| formula | space group | case | theory | remark | result | measured |
|---|---|---|---|---|---|---|
| gallium mononitride (GaN) | - | [1-100], [11-20] shear strain component = +2.25% | DFT-LDA | without LO-TO splitting | highest-frequency Γ mode without LO–TO splitting 697 cm-1 | unstrained GaN (P63mc): highest zone-centre phonon = 692 cm⁻¹ (300 K, inelastic x-ray scattering) |
| tetragonal HfPd2Pt | P4/mmm | - | r2SCAN meta-GGA | - | volume 16 Å3/atom | - |